In experiments on unstrained SnO2 (P42/mnm), a = 4.72, c = 3.17 Å. In experiments on unstrained SnO2 (cassiterite, P42/mnm), the density is 7 g/cm³ (synthetic).
Task: estimate the HSE06 result for rutile SnO₂ (+0.8% uniaxial strain parallel to [110]).
Answer: unit-cell parameter a 4.777 angstrom, unit-cell parameter c 3.179 angstrom, mass density 6.901 g/cm³, average nearest-neighbor distance ⟨dNN⟩ 2.059 angstrom, min. O–1NN distance 2.056 angstrom and largest O–ligand distance in the first coordination shell 2.075 angstrom

Task: estimate the rVV10 result for triclinic AsSBr in #2.
Answer: unit-cell parameter a 3.774 angstrom, unit-cell edge length b 6.594 angstrom, unit-cell parameter c 6.634 angstrom, mass density 3.998 g/cm³ and average nearest-neighbor distance ⟨dNN⟩ 2.536 angstrom

Q: What does HSE06+D3 give for monoclinic NaTaI₆ in #12 (-2% (010) biaxial strain)?
A: The unit-cell parameter a is 7.431 angstrom, the unit-cell edge length b is 12.56 angstrom, the unit-cell parameter c is 7.183 angstrom, the mass density is 5.073 g/cm³, the average nearest-neighbor distance ⟨dNN⟩ is 2.777 angstrom and the min. Na–1NN distance is 3.069 angstrom.

Task: estimate the PBEsol result for tetragonal CrPt₅P in #123 (parallel magnetic moments).
Answer: unit-cell parameter a 3.889 angstrom, unit-cell parameter c 6.836 angstrom, mass density 17.00 g/cm³ and average nearest-neighbor distance ⟨dNN⟩ 2.516 angstrom

Experimentally, HfRhGa (P-62m) has a = 7.242, c = 3.28 Å (X-ray diffraction).
Task: estimate the r²SCAN result for hexagonal HfRhGa in #189.
Answer: unit-cell parameter a 7.279 angstrom, unit-cell parameter c 3.238 angstrom, mass density 11.77 g/cm³ and average nearest-neighbor distance ⟨dNN⟩ 2.661 angstrom

Task: estimate the PBEsol result for rhombohedral NaNdO₂ in #166 (at 6 GPa).
Answer: unit-cell parameter a 3.464 angstrom, unit-cell parameter c 15.81 angstrom, mass density 6.043 g/cm³, average nearest-neighbor distance ⟨dNN⟩ 2.361 angstrom, min. O–1NN distance 2.324 angstrom and largest O–ligand distance in the first coordination shell 2.471 angstrom

Q: What does r²SCAN give for orthorhombic Zr₂PdSi₂ in #71?
A: The unit-cell parameter a is 3.810 angstrom, the unit-cell edge length b is 5.407 angstrom, the unit-cell parameter c is 8.249 angstrom, the mass density is 6.743 g/cm³, the average nearest-neighbor distance ⟨dNN⟩ is 2.557 angstrom and the min. Pd–1NN distance is 2.436 angstrom.

Q: What does PBEsol give for monoclinic NiAgSn₂ in #11?
A: The unit-cell parameter a is 5.480 angstrom, the unit-cell edge length b is 4.060 angstrom, the unit-cell parameter c is 7.189 angstrom, the mass density is 9.018 g/cm³, the average nearest-neighbor distance ⟨dNN⟩ is 2.670 angstrom and the angle β between the conventional lattice vectors a and c is 111.6 deg.

Task: estimate the r²SCAN result for orthorhombic W₂NiPt in #47.
Answer: unit-cell parameter a 2.682 angstrom, unit-cell edge length b 3.992 angstrom, unit-cell parameter c 5.355 angstrom, mass density 18.00 g/cm³ and average nearest-neighbor distance ⟨dNN⟩ 2.608 angstrom

Q: What does r²SCAN give for cubic AuSnSb in #216?
A: The unit-cell parameter a is 6.789 angstrom, the mass density is 9.284 g/cm³ and the average nearest-neighbor distance ⟨dNN⟩ is 2.940 angstrom.

Q: What does r²SCAN give for rhombohedral Ti₂V₂C₃ in #160?
A: The unit-cell parameter a is 3.010 angstrom, the unit-cell parameter c is 28.48 angstrom, the mass density is 5.210 g/cm³, the average nearest-neighbor distance ⟨dNN⟩ is 2.052 angstrom, the min. C–1NN distance is 1.976 angstrom and the largest C–ligand distance in the first coordination shell is 2.246 angstrom.

Q: What does r²SCAN give for hexagonal PtNi₃Si₂ in #187 (at 3 GPa)?
A: The unit-cell parameter a is 3.985 angstrom, the unit-cell parameter c is 5.117 angstrom, the mass density is 10.09 g/cm³, the average nearest-neighbor distance ⟨dNN⟩ is 2.342 angstrom, the min. Pt–1NN distance is 2.301 angstrom and the largest Pt–ligand distance in the first coordination shell is 2.666 angstrom.

Q: What does r²SCAN give for AgAlSnTe4 in I-4?
A: The unit-cell parameter a is 6.326 angstrom, the unit-cell parameter c is 11.88 angstrom, the mass density is 5.339 g/cm³ and the average nearest-neighbor distance ⟨dNN⟩ is 2.685 angstrom.

Q: What does r2SCAN+D3(BJ) give for HfSn3S4Se2Te2 in Cm?
A: The unit-cell parameter a is 12.63 angstrom, the unit-cell edge length b is 7.560 angstrom, the unit-cell parameter c is 9.104 angstrom, the mass density is 5.649 g/cm³, the average nearest-neighbor distance ⟨dNN⟩ is 2.624 angstrom and the angle β between the conventional lattice vectors a and c is 133.3 deg.

Task: estimate the r²SCAN result for Sc2TeS in R3m (-1% biaxial strain in the (10-10) plane).
Answer: unit-cell parameter a 3.825 angstrom, unit-cell parameter c 20.00 angstrom, mass density 4.949 g/cm³, average nearest-neighbor distance ⟨dNN⟩ 2.664 angstrom, min. Te–1NN distance 2.933 angstrom and largest Te–ligand distance in the first coordination shell 2.974 angstrom

Q: What does r²SCAN give for tetragonal Ni₉Al₂Si in #123 (at 6 GPa)?
A: The unit-cell parameter a is 3.474 angstrom, the unit-cell parameter c is 10.41 angstrom, the mass density is 8.064 g/cm³, the average nearest-neighbor distance ⟨dNN⟩ is 2.435 angstrom, the min. Al–1NN distance is 2.456 angstrom and the largest Al–ligand distance in the first coordination shell is 2.489 angstrom.

Q: What does r²SCAN give for trigonal ordered ZnS₀.₆₂₅Se₀.₂₅Te₀.₁₂₅ in #156?
A: The unit-cell parameter a is 3.922 angstrom, the unit-cell parameter c is 25.67 angstrom, the mass density is 4.704 g/cm³, the average nearest-neighbor distance ⟨dNN⟩ is 2.369 angstrom, the min. S–1NN distance is 2.326 angstrom and the largest S–ligand distance in the first coordination shell is 2.379 angstrom.

Task: estimate the r²SCAN result for trigonal Ba₃Nb₂TiO₉ in #164 (at 20 GPa).
Answer: unit-cell parameter a 5.580 angstrom, unit-cell parameter c 6.838 angstrom, mass density 7.112 g/cm³, average nearest-neighbor distance ⟨dNN⟩ 2.129 angstrom, min. O–1NN distance 1.953 angstrom and largest O–ligand distance in the first coordination shell 1.993 angstrom

Experimentally, unstrained Pu3Al (SrPb3 type, P4/mmm) has a density of 13.45 g/cm³ (X-ray diffraction).
Task: estimate the PBEsol result for Pu3Al in P4mm (+3.6% biaxial strain in the (001) plane).
Answer: unit-cell parameter a 4.725 angstrom, unit-cell parameter c 3.526 angstrom, mass density 16.01 g/cm³, average nearest-neighbor distance ⟨dNN⟩ 2.670 angstrom, min. Al–1NN distance 2.921 angstrom and largest Al–ligand distance in the first coordination shell 3.407 angstrom

Q: What does PBEsol give for Au2In3Sb2 in Fmm2 (at 6 GPa)?
A: The unit-cell parameter a is 4.582 angstrom, the unit-cell edge length b is 4.574 angstrom, the unit-cell parameter c is 28.24 angstrom, the mass density is 11.02 g/cm³, the average nearest-neighbor distance ⟨dNN⟩ is 2.950 angstrom and the min. Au–1NN distance is 2.889 angstrom.

Task: estimate the PBEsol result for trigonal MnCo₃Al₂ in #164 (-1.5% uniaxial strain parallel to [0001]).
Answer: unit-cell parameter a 3.993 angstrom, unit-cell parameter c 9.624 angstrom, mass density 7.142 g/cm³, average nearest-neighbor distance ⟨dNN⟩ 2.396 angstrom, min. Co–1NN distance 2.382 angstrom and largest Co–ligand distance in the first coordination shell 2.447 angstrom

Task: estimate the HSE06 result for cubic LiBa₄Bi₃O₁₂ in #229 (-2% uniaxial strain parallel to [111]).
Answer: unit-cell parameter a 8.456 angstrom, mass density 7.558 g/cm³, average nearest-neighbor distance ⟨dNN⟩ 2.236 angstrom, min. Ba–1NN distance 2.936 angstrom, largest Ba–ligand distance in the first coordination shell 3.026 angstrom and mean lateral strain ε_lat 0.522 %

Q: What does r2SCAN+D3(BJ) give for triclinic C₁₀H₁₂Cl₂AgN₄O₂ in #2 (at 6 GPa)?
A: The unit-cell parameter a is 3.394 angstrom, the unit-cell edge length b is 6.908 angstrom, the unit-cell parameter c is 11.31 angstrom, the mass density is 2.529 g/cm³, the average nearest-neighbor distance ⟨dNN⟩ is 1.264 angstrom and the min. N–1NN distance is 1.320 angstrom.

Task: estimate the r²SCAN result for tetragonal MnPd₈ in #139 (-1% (110) biaxial strain).
Answer: unit-cell parameter a 8.314 angstrom, unit-cell parameter c 3.858 angstrom, mass density 11.29 g/cm³, average nearest-neighbor distance ⟨dNN⟩ 2.721 angstrom, min. Pd–1NN distance 2.713 angstrom and largest Pd–ligand distance in the first coordination shell 2.804 angstrom